Task: estimate the HSE12 result for a film, in (001) orientation, of MnBiSe2Br (film thickness ~13 Å) (remark: not the ground state).
Answer: net magnetization 1.00 Bohr magnetons per atom

Task: estimate the DD-PBE0 result for Sr2NiF6 [P-3m1].
Answer: net magnetization 0.22 Bohr magnetons per atom

Task: estimate the HSE result for RuFeSi [Cmcm].
Answer: net magnetization 0.99 Bohr magnetons per atom

Q: What does r2SCAN+rVV10 give for a sheet of MoTlOI4 [C2] (2 layers) (remark: not the ground state)?
A: The net magnetization is 0.14 Bohr magnetons per atom.

Q: What does DFT-LDA give for MnNi3Ga [C2/c]?
A: The net magnetization is 0.75 Bohr magnetons per atom.

Task: estimate the HSE12s result for a (110)-oriented surface of CoPdNi2 [P4/mmm] (thickness t = 9.1 Å) (remark: doubtful: the cells may be in different spin or electronic states, so their differences needn't come from the stated change).
Answer: net magnetization 1.06 Bohr magnetons per atom

Task: estimate the GGA-PBEsol result for the (101) surface of Fe8N [I4/mmm] (4.1 Å film).
Answer: net magnetization 2.13 Bohr magnetons per atom

Task: estimate the r2SCAN+rVV10 result for the (100) surface of YMn2PN [Cmcm] (7.1 Å film).
Answer: net magnetization 1.25 Bohr magnetons per atom

Task: estimate the HSE result for Ti4IrCo [P4/mmm].
Answer: net magnetization 0.10 Bohr magnetons per atom

Q: What does r2SCAN-L give for CrPt5 [P-62m]?
A: The net magnetization is 0.46 Bohr magnetons per atom.

Task: estimate the DFT-LDA result for HfTaMnAu9 [I4/mmm].
Answer: net magnetization 0.38 Bohr magnetons per atom

Q: What does SOGGA give for a freestanding sheet of TiCrCl6?
A: The net magnetization is 0.50 Bohr magnetons per atom.

Task: estimate the GGA-PBEsol result for a (111)-oriented surface of Mn2Rh6B [Fm-3m] (thickness t = 4.5 Å).
Answer: net magnetization 0.73 Bohr magnetons per atom

Q: What does HSEsol give for the (001) surface of Nb8Fe [Fmmm] (6.8 Å film)?
A: The net magnetization is 0.16 Bohr magnetons per atom.

Task: estimate the r²SCAN result for a (110)-oriented surface of MnPtCuAl [F-43m] (thickness t = 4.2 Å).
Answer: net magnetization 1.12 Bohr magnetons per atom

Q: What does r²SCAN give for a (100)-oriented surface of Sr2MnO3F [P4/nmm] (thickness t = 5.7 Å) (remark: not the ground state)?
A: The net magnetization is 0.57 Bohr magnetons per atom.

Q: What does r²SCAN give for PrAl2Si2 [P-3m1]?
A: The net magnetization is 0.50 Bohr magnetons per atom.

Q: What does r²SCAN give for a film, in (10-11) orientation, of BaFe2H6 (roughly 9 angstroms thick, using the ordered phase's crystallographic axes, outermost hydrogen atoms replaced by fluorine)?
A: The net magnetization is 0.71 Bohr magnetons per atom.

Q: What does r²SCAN give for VFe2PdPt5 [Fmm2] (remark: doubtful)?
A: The net magnetization is 0.67 Bohr magnetons per atom.

Task: estimate the BEEF-vdW result for TiCo3 [R-3m].
Answer: net magnetization 0.68 Bohr magnetons per atom

Q: What does BEEF-vdW give for Nb4Mo3Fe [Pmmm]?
A: The net magnetization is 0.05 Bohr magnetons per atom.

Q: What does SOGGA give for Mn2FeGa [Fm-3m]?
A: The net magnetization is 1.77 Bohr magnetons per atom.
In experiments on Mn2FeGa (tetragonal Heusler (D0_22-type), I4/mmm), the saturation moment per atom is 0.1775 μB (5 K, magnetometry).

Task: estimate the HSE result for a (110)-oriented surface of MnRuIrGe [F-43m] (thickness t = 8.5 Å).
Answer: net magnetization 0.97 Bohr magnetons per atom

Q: What does HSE12s give for a (11-20)-oriented surface of MnFe2Ni [P3m1] (thickness t = 3.7 Å)?
A: The net magnetization is 2.96 Bohr magnetons per atom.